DFT results

N12 gives PdTiGe [P-62m, No. 189] (-1% uniaxial deformation along [11-20]) a density of states within about 0.2 eV of the Fermi energy of 0.520 states/eV per atom, a strain energy of 0.955 meV atom⁻¹ and a uniaxial stress (tension positive) of -1.680 GPa.
HSE06+D3(BJ) predicts that Mo3WSSe7 [P3m1, No. 156] (under 3 GPa) has a calculated minimum direct band gap of 1.520 eV.
GW (G0W0 from HSE06) gives double perovskite TaScBa2O6 [Fm-3m, No. 225] a calculated Eg of 5.3 eV. In the lab, TaScBa2O6 (Fm-3m) shows a band gap of 4.66 eV (powder, diffuse reflectance).
r2SCAN gives WIrO5 [Amm2, No. 38] a cell length a of 3.760 Å, a unit-cell edge length b of 3.922 Å, a lattice parameter c of 12.34 Å, a mass per unit volume of 8.324 g/cm^3 and a ⟨dNN⟩ of 1.886 Å.
PBEsol predicts that HfSn2O6 [P-31m] (on the lattice of HfPt2O6) has a lowest optical-branch frequency at the BZ center (negative for an imaginary mode) of 80.02 cm⁻¹, an orientationally averaged electronic relative permittivity εr,∞ of 4.551, a directionally averaged long-wavelength refractive index of 2.133 and a birefringence (ne − no) of -0.090.
PET-OMAD-S (machine-learned potential) predicts that ZrSi3C4 [Amm2, No. 38] (remark: without LO-TO splitting) has a highest Γ-point phonon frequency of 821 cm⁻¹.
BEEF-vdW gives Nb2MoN3 [Cm, No. 8] a heat of formation of -0.8 eV atom⁻¹.
r2SCAN+rVV10 predicts that Ti2Te3 [R-3m, No. 166] has a lowest optical-branch frequency at the BZ center (negative for an imaginary mode) of 55.25 cm⁻¹.
r2SCAN gives GaCsH2 [Cmcm, No. 63] a heat of formation of -0.3 eV atom⁻¹.
TM predicts that rock-salt LaO [Fm-3m, No. 225] (-3% biaxial strain parallel to (001)) has a density of states within about 0.2 eV of the Fermi energy of 0.468 states/eV per atom, an average Fermi velocity of 7.454 10⁵ m/s, a strain energy of 33.21 meV atom⁻¹ and a mean in-plane stress σ∥ (positive = tensile) of -11.12 GPa.
DD-r2SCANH gives Al2In2P3As [P-4m2, No. 115] (under uniaxial strain of +3% in the [110] direction, other dimensions fixed) a calculated Eg of 2.0 eV.
rVV10 gives SnMoS2Se2 [Pm, No. 6] a calculated Eg of 0.0 eV.
HSE06 gives SnHf2SSe5 [P3m1, No. 156] a calculated Eg of 1.1 eV.
PBEsol predicts that InPd3Mg3 [R-3m, No. 166] (remark: without LO-TO splitting) has a highest Γ-point phonon frequency of 296 cm⁻¹.
rMS-RPBEl gives TeO3 [R-3c, No. 167] (+1.6% biaxial strain parallel to (10-10)) a mean atomic volume of 12 Å^3/atom. As measured, unstrained TeO3 (R-3c) has a volume of 11.35 Å³/atom (diffraction).
OFR2 predicts that SnGe5 [Imm2, No. 44] has a mean atomic volume of 24 Å^3/atom.